{"compound": "TcClF3", "space_group": "P-4n2", "method": "r2SCAN", "formation enthalpy [eV/atom]": -2.00}
{"compound": "PbLa2ReO6", "space_group": "P-1", "method": "r2SCAN", "formation enthalpy [eV/atom]": -2.61}
{"compound": "KLuOF2", "space_group": "P4/mmm", "method": "PBE", "formation enthalpy [eV/atom]": -3.22}
{"compound": "calcium ferrite", "space_group": "I-4", "method": "PBE", "formation enthalpy [eV/atom]": -1.79, "experimental value": "CaFe2O4 (Pnma): formation enthalpy = -1480 kJ/mol (298 K, thermochemical tables)"}